Calculated properties

Ge2Bi2Te5 in Cm / r2SCAN+rVV10 (remark: doubtful: it includes the strain energy of another functional's geometry) / formation energy per atom -0.10 eV per atom [measured: Ge2Bi2Te5 (P-3m1): formation enthalpy -210 kJ/mol (powder, 298 K, EMF of concentration cells)]